DFT results

SnO2 in I4/m, +0.8% uniaxial strain along [001] by rigid-ion Morse (force field) => mean atomic volume 15 Å^3/atom; vs experimental value: unstrained SnO2 (P42/mnm): volume 11.92 Å³/atom (diffraction)
B4N3P in Imm2 by GFN1-xTB (tight binding) => mean atomic volume 10 Å^3/atom